First-principles data

Calculations on PbBi<sub>2</sub>Se<sub>4</sub> (space group R-3m) with r2SCAN+rVV10 yield a crystallographic density D<sub>x</sub> of 7.70 g/cm^3 and a cohesive energy of 3.22 eV atom⁻¹.
Calculations on MgRu<sub>4</sub>Sn<sub>3</sub> (space group I4/mmm) with DFT-r2SCAN yield an average volume per atom of 16 Å3/atom.
Calculations on SrPd5 (space group P6/mmm) with DFT-r2SCAN yield a crystallographic density D<sub>x</sub> of 9.24 g/cm^3, a signed distance to the hull of all other phases (positive above) of -12 meV atom⁻¹, a cohesive energy of 4.10 eV atom⁻¹ and a density of states at the Fermi level of 0.87 per eV per atom. Experiment gives it a density of 9.266 g/cm³ (Cu5Ca type).
With HSE06, as a correction to r2SCAN+rVV10, we obtain for the AlSiCN(11-20) surface (space group P3m1) an ionization energy (HSE06) of 6.20 eV and an EA (HSE06, most stable surface) of 1.77 eV.
Calculations on O in an interstitial position in YMg<sub>4</sub>Pd (space group Pmma) with MS2 yield a binding energy (BE) of one additional O atom of 5.06 eV, a relaxation volume of one O interstitial of 4.0 Å3 and a M<sub>tot</sub>(host cell + one O atom) − M<sub>tot</sub>(host cell) of 0.00 μB.
Calculations on Ag<sub>3</sub>InGa<sub>2</sub>Se<sub>6</sub> (space group I-4) with DFT-r2SCAN yield a magnetic moment per atom of 0.0 μ_B/atom.
With r2SCANh, we obtain for Hg<sub>16</sub>Cd<sub>16</sub>O<sub>31</sub>Se (space group Cm) a calculated band gap with SOC of 1.66 eV, a crystallographic density D<sub>x</sub> of 8.83 g/cm^3 and a signed distance to the hull of all other phases (positive above) of 34 meV atom⁻¹.
With HSE06 with 35% exact exchange, we obtain for LiCu<sub>3</sub>TiTe<sub>4</sub> (space group P-43m) (share: 35) an E<sub>g</sub> (HSE06, α = 35%) of 2.05 eV. Experimentally, it has a band gap of 1.34 eV (powder, diffuse reflectance).
Calculations on W<sub>4</sub>Mo (space group R-3m) with DFT-r2SCAN yield a Wulff-shape surface energy Σγ_hkl A<sub>hkl</sub>/ΣA_hkl of 3.54 J/m^2, a relative area of the most exposed facet family in the Wulff construction of 23.1 %, a Wulff shape flatness of 1, a particle elongation (Gibbs–Wulff construction) of 1, a sphericity of the Wulff shape of 0.96 and a formation energy E<sub>f</sub> of 5 nm NPs of 0.436 eV atom⁻¹.
With r2SCAN+rVV10, we obtain for CsNa<sub>5</sub>Bi<sub>2</sub> (space group P3m1) a magnetic moment per atom of 0.0 μ_B/atom.
Calculations on Na<sub>3</sub>GdI<sub>3</sub>Br<sub>3</sub> (space group R3) with DFT-HSE06 yield a calculated minimum direct band gap of 4.39 eV.
Calculations on CdPdAs4O12 (space group P-31m) with DFT-r2SCAN yield a magnetic moment per atom of 0.0 μ_B/atom.
Calculations on KMgBO<sub>3</sub> (space group P2<sub>1</sub>3) with DFT-r2SCAN yield a modulus of rigidity of 26 GPa and a Young's modulus of 69 GPa.
Calculations on Sn<sub>5</sub>(AsO<sub>4</sub>)<sub>3</sub>F (space group P6<sub>3</sub>/m) with DFT-r2SCAN yield an average volume per atom of 16 Å3/atom.
Calculations on Co2P-type MnFeP with DFT-r2SCAN yield a particle elongation (Gibbs–Wulff construction) of 1.06, a Wulff shape flatness of 1.01, a relative area of the most exposed facet family in the Wulff construction of 47 %, a Wulff-shape surface energy Σγ_hkl A<sub>hkl</sub>/ΣA_hkl of 1.66 J/m^2, a formation energy E<sub>f</sub> of 5 nm NPs of -0.348 eV atom⁻¹ and a sphericity of the Wulff shape of 0.95.
With r2SCAN+rVV10, we obtain for the diamond cubic tin(211) surface a workfunction of 4.1 eV. Measurements on Sn (β, I41/amd) find a work function of 4.5 eV (outgassed surface, photoelectric threshold).
With DFT-r2SCAN, we obtain for Ag<sub>2</sub>CdGeTe<sub>2</sub>Se<sub>2</sub> (space group C2) an enthalpy of formation of -0.3 eV atom⁻¹.
With DFT-r2SCAN, we obtain for the PrEuPd<sub>4</sub>(110) surface (space group F-43m) a surface energy γ of 1.2 J/m^2.
With the RPA on formation and cohesion (on r2SCAN's orbitals), we obtain for SnAsTe3 (space group R3m) a RPA cohesive energy of 2.63 eV atom⁻¹.
Calculations on P in an interstitial position in MnFe<sub>2</sub>Sn<sub>3</sub> (space group Cmmm) with DFT-r2SCAN yield a binding energy (BE) of one additional P atom of -0.74 eV, a relaxation volume of one P interstitial of 10.3 Å3 and a M<sub>tot</sub>(host cell + one P atom) − M<sub>tot</sub>(host cell) of 1.39 μB.
With RPBE, we obtain for FeIr<sub>3</sub> (space group Pm-3m) (pH: 0, face: (1 1 1)) a U<sub>ads</sub>(OH, RPBE) of 0.67 V and an electrosorption valency of OH (RPBE) of -1.1.
With DFT-r2SCAN, we obtain for NbMn2Ni9 (space group P4/mmm) a modulus of rigidity of 95 GPa and a Young's modulus of 245 GPa.
With DFT-r2SCAN, we obtain for the (21-31) surface of Hf6ON2 (space group P-31m) a surface energy γ of 2.0 J/m^2.
Calculations on the (001) surface of Cu2ZnSnSe2S2 (space group Fmm2) with DFT-r2SCAN yield a surface energy γ of 0.4 J/m^2.